Calculated properties

Within hybrid DFT (HSE06), chalcopyrite-type CuPN₂ (-2.4% equibiaxial strain in (001)) is found to have a photon energy at which the absorption coefficient reaches 10 μm⁻¹ of 4.827 eV, a R(589 nm) of 14.92 %, an optical constant n at 589 nm of 2.259, an extinction coefficient k at 589 nm of 0.000, an optical constant n at 193 nm of 2.530 and an extinction coefficient k at 193 nm of 0.764.
Within MACE-MPA-0 (machine-learned potential), Au₇LaO₁₂ (space group Im-3) is found to have a wavenumber of the lowest-lying optical phonon at the Brillouin zone centre (negative if imaginary) of -133.8 cm⁻¹.
Ti₄S₄Se₃Te (space group P3m1) (with the lattice vectors of Hf₄S₄Se₃Te) was studied in mBEEF, where its calculated band gap equals 0.00 eV.
Al3RhCo4Ir4 (space group P2/m) was studied in DFT (PBEsol), where its electronic DOS in a window of about ±0.4 eV centered on the Fermi energy equals 1.190 states/eV per atom, its spin polarization around the Fermi energy equals -28.43 % and its max. atomic spin moment ms equals 1.118 μ_B.
LaZn2GaAl (space group Imm2) (+1% biaxial strain in the (001) plane) was studied in v2-sregTM, where its electronic DOS in a window of about ±0.2 eV centered on the Fermi energy equals 0.297 states/eV per atom.
La₅BaS₈ (space group I-4) was studied in DFT (LDA) (remark: doubtful: it includes the strain energy of another functional's geometry), where its heat of formation equals -2.32 eV/atom.
SbAlPAs (space group R3m) was studied in DFT (r2SCAN), where its calculated band gap equals 0.00 eV.
Cu₅Rh (space group P4/mmm) was studied in TM (remark: doubtful: it includes the strain energy of another functional's geometry), where its heat of formation equals 0.04 eV/atom.
Within DFT (PBEsol), Rb3SbF6 (space group R3) is found to have a heat of formation of -2.61 eV/atom.
C₄H₁₁NO₂S (space group Pmn2₁) was studied in r²SCAN+D3(BJ)-ATM, where its electron effective mass equals 0.99 m₀.
C₆H₈N₂O₃ (space group C2/c) (under an applied pressure of 1.5 GPa) was studied in rVV10 (remark: doubtful), where its electron effective mass equals 3.51 m₀.
SnWMo₂S₈ (space group Amm2) was studied in rVV10, where its mean atomic volume equals 20.1 A^3/atom.
Within DFT (r2SCAN), InCuIrTi (space group F-43m) is found to have a unit-cell edge length a of 6.289 Å, a ρ of 11.18 g/cm3, a mean nearest-neighbour distance of 2.723 Å, a shortest bond length from Cu to its first coordination sphere of 2.723 Å and a d_max from Cu to its first coordination shell of 2.723 Å.
CoRuLaSi₂ (space group I-4m2) was studied in PET-OMat-S (machine-learned potential), where its heat of formation equals -0.80 eV/atom.
In the lab, Mo0.5W0.5Se2 (monolayer, P63/mmc) shows an optical gap of 1.57 eV (monolayer, 300 K, photoluminescence). MoWSe₄ (space group P-6m2) (P-6m2 ordered phase, 50% dissimilar pairs) was studied in HSE06+D3, where its calculated band gap equals 1.50 eV.
MnSe (space group R-3m) was studied in DFT (r2SCAN), where its max. atomic spin moment ms equals 4.360 μ_B.